{"compound": "zinc-blende MgO", "method": "DFT-LDA", "volume [Å³/atom]": 11.6, "lab value": "MgO (Fm-3m): volume = 9.35 Å³/atom (300 K, diffraction)"}